Formula	Space group	Case	measured	Functional	Remark	Result
GaRhHf	P6̄2m, No. 189	-	-	r²SCAN	-	mean atomic volume 16.5 Å3/atom
TiRh7	Fm-3m	-	-	r²SCAN	-	mean atomic volume 13.8 Å3/atom
ordered Ga₁.₅Al₀.₅O₃	Cm, No. 8	-	Ga1.5Al0.5O3 (alloy, monoclinic beta, C2/m): band gap 5.15 eV (film, XPS energy loss onset)	HSE	-	theoretical energy gap 4.61 eV
Ca8La8Fe8Sn7SbO48	P1	-	-	r2SCAN+U	-	calculated density 6.00 g cm⁻³; formation energy with respect to competing phases 33 meV per atom
Zn₉Pt₂Ba(110)	I4₁/amd, No. 141	-	-	r²SCAN	-	work function 3.22 eV
TaCuO₃	R3̄c, No. 167	face: (1 0 0), atoms: as cut	-	a search for surface states (r2SCAN)	-	theoretical total extent of surface states into the band gap 0.31 eV; theoretical extension of filled surface states into the gap from the valence band edge 0.06 eV; theoretical energy depth to which empty surface states extend into the bandgap 0.25 eV
CrTe5	P2/m	-	-	r²SCAN	the magnetic order is undecided	net magnetic moment μ 0.00 μ_B/atom
Hf5N2	C2/c	-	-	RPBE	-	energy of hydrogen adsorption with the revised Perdew–Burke–Ernzerhof (RPBE) functional -1.111 eV
beta-Mo₂N(001)	-	-	Mo2N (phase not stated): work function 5.33 eV	r²SCAN	-	work function 3.67 eV
Au₄Cr(231)	I4/m, No. 87	-	-	r²SCAN	-	work function 4.94 eV
ordered Hg₀.₅Cd₀.₅Se₀.₅S₀.₅	Cc, No. 9	-	-	HSE	-	theoretical smallest direct band-gap energy Eg,dir 0.92 eV; bandgap calculated with spin–orbit coupling (SOC) 0.86 eV
Sr6Pt	Pnma	-	-	r²SCAN	-	calculated density 3.45 g cm⁻³; formation energy with respect to competing phases -10 meV per atom; cohesive energy 2.70 eV per atom; density of states at the Fermi energy 0.65 per eV per atom
Cu4SiP8	I41/a	-	-	r²SCAN	-	calculated density 4.16 g cm⁻³; formation energy with respect to competing phases 8 meV per atom; cohesive energy 3.82 eV per atom
BaZnBi2	I4/mmm	-	density 7.98 g/cm³ (SrZnBi2 type, single crystal, X-ray density, X-ray diffraction)	r2SCAN+rVV10	-	calculated density 8.15 g cm⁻³; formation energy with respect to competing phases 1 meV per atom; cohesive energy 2.87 eV per atom; density of states at the Fermi energy 0.14 per eV per atom
In₄SrLi	Cmcm, No. 63	-	-	r2SCAN+rVV10	-	bulk modulus 39 GPa
ordered Ag₄Zr₀.₈₇₅Ti₀.₁₂₅Se₄	I4̄2m, No. 121	-	-	HSEsol	-	calculated density 6.12 g cm⁻³; formation energy with respect to competing phases 20 meV per atom